CoPt (Pm-3m, cubic)
functional: revPBE
electronic density of states near the Fermi level (within about 0.2 eV): 1.621 states/eV per atom
spin polarization around the Fermi energy: -87.31 %
maximum site-projected spin moment: 1.978 Bohr magnetons
experimental value: CoPt (P4/mmm): ordered moment = 1.7 μB (powder, for Co, neutron diffraction)

Fe2PdMn (P3m1, trigonal), -1% (0001) biaxial strain
functional: rVV10
remark: not the ground state; doubtful
electronic density of states near the Fermi level (within about 0.2 eV): 1.322 states/eV per atom
average v_F: 2.568 10⁵ m/s
spin polarization around the Fermi energy: -9.92 %
maximum site-projected spin moment: 2.280 Bohr magnetons
elastic strain energy: 3.154 meV atom⁻¹
mean biaxial stress (tension positive): -4.358 GPa